Computed values

HSE06 run on chalcopyrite MgSiAs2 (I-42d), Cl substituting for As, 12.5% Cl finished: computed max. energy gap near EF = 0.872 eV, computed HOMO-LUMO gap = 0.872 eV [experiment: undoped MgSiAs2 (I-42d): band gap = 1.83 eV]